Computed values

BiVO2Se2 (Cmmm, orthorhombic); optB88-vdW; theoretical bandgap: 0.00 eV
MgSb2O6 (magnesium antimonate) (P42/mnm, tetragonal), +1.5% isotropic strain within the (001) plane; PW91; theoretical bandgap: 0.95 eV [measured: unstrained MgSb2O6 (P42/mnm): band gap 4.05 eV (powder, UV-vis diffuse reflectance)]